First-principles data

crystal, space group, functional, volume [Å³ per atom], measured
KNa₂LaI₆, R3, DFT-r2SCAN, 44, -
Sr₄BiTe₂Br, I4/mmm, DFT-PBEsol, 36, -
LaPdIn₂, Cmcm, DFT-r2SCAN, 24, volume = 23.24 Å³/atom (diffraction)
Sc₂SiSe, Cmcm, DFT-PBEsol, 19, -
CoPt₃, R-3m, DFT-PBEsol, 14, CoPt3 (Pm-3m): volume = 14.06 Å³/atom (diffraction)
SnSi₄Ge₄C, Cm, DFT-PBEsol, 20, -
CdBr2, C2/m, r²SCAN+D3(BJ), 29, -
ordered PtSe₁.₅S₀.₅, P-3m1, rev-vdW-DF2, 20, -
Ru₆Pt, R-3m, SevenNet-l3i5 (machine-learned potential), 14, -
CdZn2STeSe, I212121, DFT-r2SCAN, 23, -
Co₂ZnSi, Cmmm, DFT-r2SCAN, 11, -
YPd6Bi, P4/mmm, DFT-PBEsol, 17, -
Pt₃Pd₇, C2/m, PET-OMat-S (machine-learned potential), 15, -
FeAsSe, P2₁/c, PET-OMat-S (machine-learned potential), 16, -
La₆NbO₁₂, R-3, r²SCAN+D3(BJ)-ATM, 16, -
Fe₁₁CoB₄, Pm, DFT-r2SCAN, 10, -